r2SCAN+D3(BJ)-ATM run on Ta2Ir2AlSb (tantalum iridium aluminum antimonide) [#122], (110) slab, slab thickness = 10.7 Å finished: electron work function = 4.38 eV
SOGGA run on intermetallic Y6AuAg5 [#10], Hg_Au, sublattice concentration 1/4 (remark: doubtful: it includes the strain energy of another functional's geometry) finished: ΔE_sub = 0.44 eV
vdW-DF-C09 run on Cs2NiBr5 (cesium nickel bromide) [#107], (100) slab, slab thickness = 11.3 Å finished: largest local magnetic moment (spin contribution) = 0.686 Bohr magnetons
PBEsol run on Mg2Sc3MnS8 (magnesium scandium manganese sulfide) [#166], Bi_Mg, sublattice concentration 1/4 finished: ΔE_sub = 2.72 eV
PBEsol run on KAt [Fm-3m] finished: E_f = -1.43 eV atom⁻¹
r²SCAN run on Rb2AgRhCl6 (rubidium silver rhodium chloride) [#164] finished: calculated energy gap = 1.67 eV
PBEsol run on Mn2IrN [P-6m2], (11-20) surface, 4.0 Å film (remark: doubtful: the cell isn't fully relaxed) finished: electron work function = 4.61 eV
PBEsol run on intermetallic Mg2Pd2Ga3 [#12], (001) slab, slab thickness = 18.6 Å finished: surface energy per unit area = 1.36 J/m^2
r²SCAN run on LaIrRhSb2 (lanthanum iridium rhodium antimonide) [#129], (100) slab, slab thickness = 6.8 Å finished: electron work function = 4.06 eV
LDA run on intermetallic Ti6CuAl [#187], Al_Ti^0 (site 1 of 2), 24-atom supercell finished: mean density of states in a window of roughly ±0.4 eV centred on E_F = 1.300 states/eV per atom
EAM (force field) run on intermetallic Ni5Co6 [#12] finished: cell volume per atom = 11.0 Å³/atom
DD-RSH-CAM run on MgTiTa2O8 [C2], Nb substituting for Ti, 1 in 4 finished: calculated largest eigenvalue gap in the neighborhood of the Fermi level = 3.087 eV, calculated E_LUMO − E_HOMO = 2.463 eV, net μ_spin per cell = 1 Bohr magnetons
MACE-MPA-0 (machine-learned potential) run on intermetallic MnFe3Ni2 [#12] finished: cell volume per atom = 11.4 Å³/atom
r²SCAN run on WO3 [P63/mcm], P substituting for O (next to 1 W), 1 in 18 finished: net μ_spin per cell = 1 Bohr magnetons, largest local magnetic moment (spin contribution) = 0.487 Bohr magnetons
r2SCAN+D3(BJ)-ATM+SOC run on YRu2Zn2C (yttrium ruthenium zinc carbide) [#123] finished: mean density of states in a window of roughly ±0.4 eV centred on E_F = 0.442 states/eV per atom
HSE06+D3 run on ZnSbI [Cmcm], sheet, 1 layer finished: energy of cleavage = 0.14 J/m^2
PBEsol run on ZnCd4S4Se [#1] finished: E_f = -0.65 eV atom⁻¹
r²SCAN run on CaAu5Ge2 (calcium gold germanide) [#71] finished: cell volume per atom = 20.0 Å³/atom
r²SCAN run on intermetallic Pd3CuZn [#63], (010) slab, slab thickness = 8.3 Å finished: mean NN distance = 2.564 angstrom, film thickness measured between the outermost atomic centers = 6.272 angstrom, smallest interatomic separation = 2.554 angstrom
LDA run on HgC4N2H4Br2 [#12], V_H^0, 26-atom cell, μ_i = μ_i(pure element) (remark: doubtful: it includes the strain energy of another functional's geometry) finished: formation energy = 3.01 eV
HSE06 run on famatinite Cu3SbS4 [#121], Re_Cu (site 1 of 2), sublattice concentration 1/12 finished: mean density of states in a window of roughly ±0.4 eV centred on E_F = 0.149 states/eV per atom
HISS run on YAuO2 (yttrium gold oxide) [#166] finished: calculated energy gap = 3.95 eV
PBEsol run on Ba2CdP2 (barium cadmium phosphide) [#36], (100) slab, slab thickness = 4.4 Å finished: ionisation energy = 2.52 eV
HSE06 run on cotunnite hafnium(IV) oxide [#62], Li_Hf, sublattice concentration 1/8 finished: calculated largest eigenvalue gap in the neighborhood of the Fermi level = 3.859 eV, calculated E_LUMO − E_HOMO = 0.000 eV, net μ_spin per cell = 3 Bohr magnetons, largest local magnetic moment (spin contribution) = 0.735 Bohr magnetons [measured: undoped HfO2 (phase not stated): band gap 5.65 eV (300 K)]
r²SCAN run on Ba4Al4P4ON [#65] finished: mean density of states in a window of roughly ±0.4 eV centred on E_F = 0.314 states/eV per atom, formation energy referenced to the I4/mmm phases of Ba2Al2P2O and Ba2Al2P2N = -13.19 meV/atom
r²SCAN run on rock-salt scandium monosulphide, Ga_Sc, sublattice concentration 1/16 finished: mean density of states in a window of roughly ±0.4 eV centred on E_F = 0.481 states/eV per atom
r²SCAN run on FeZnSnO4 (iron zinc tin oxide) [#74], H_i^0, 28-atom supercell finished: maximum host-atom displacement = 0.462 angstrom
PBEsol run on intermetallic ZrCu2Ga [#225], Hg_Ga, sublattice concentration 1/8 finished: mean density of states in a window of roughly ±0.4 eV centred on E_F = 0.287 states/eV per atom
PBEsol run on A-gadolinium sesquioxide, N_O (6-fold site), sublattice concentration 1/18 (remark: doubtful) finished: calculated largest eigenvalue gap in the neighborhood of the Fermi level = 2.074 eV, calculated E_LUMO − E_HOMO = 0.000 eV [measured: undoped Gd2O3 (Ia-3): band gap 5.4 eV (at an unstated temperature)]
r²SCAN run on silver indium ditelluride (AgInTe2) [#33], (010) slab, slab thickness = 13.6 Å finished: ionisation energy = 5.31 eV
SOGGA run on intermetallic SrAu3Ag2 [#191], V_Sr^0, 36-atom supercell (remark: doubtful) finished: mean density of states in a window of roughly ±0.4 eV centred on E_F = 0.325 states/eV per atom
LDA run on intermetallic Zr2Al3, (110) thin film, ~9 Å thick ({210} of the parent cubic lattice), outermost Al replaced by Sn finished: electron work function = 3.97 eV